DFT results

MgZn4O5 (space group I4/mmm), (110) surface, 4.3 Å film
functional: DFT-r2SCAN
VBM depth below vacuum: 5.10 eV

Ge7Si3 (space group R3m), neutral missing Ge atom (V_Ge) (site 5 of 7), germanium-rich, 40 atoms/cell
functional: revPBE
remark: doubtful: it includes the strain energy of another functional's geometry
formation enthalpy: 1.84 eV

Ta3Nb2C5 (space group R-3m)
functional: DFT-PBEsol
formation energy: -0.66 eV per atom

Ti4Cu2O (space group F-43m), Zn substitutional on Cu (Zn_Cu) (6-fold site), 1 in every 8 substituted
functional: DFT-PBEsol
unit-cell edge length a: 11.34 Å
mean dopant-site bond length (CN = 6): 2.487 Å
atomic volume change ΔΩ/Ω_0: 0.447 %

Li2AgAlN2 (space group Pmn21), neutral interstitial Al (Al_i), 24-atom supercell
functional: DFT-PBE
maximum displacement of a host atom from its unrelaxed position: 2.201 Å

KYS2 (space group R-3m), (11-20)-oriented surface, film 10.1 angstroms in thickness
functional: DFT-r2SCAN
surface energy: 0.79 J m-2

SbSI (space group Pnma), Te substitutional on I (Te_I), 1 in every 8 substituted
functional: PBE+D3(BJ)
calculated widest band gap in the vicinity of the Fermi level: 1.019 eV
calculated energy of the lowest unoccupied state relative to the highest occupied state: 0.033 eV
measured: undoped SbSI (paraelectric orthorhombic Pnma): band gap 1.89 eV (single crystal, 300 K, optical absorption spectroscopy)

WMoSTe3 (space group Cm)
functional: PET-OMat-S+D3(BJ) (machine-learned potential)
cell volume per atom: 22.7 Å3/atom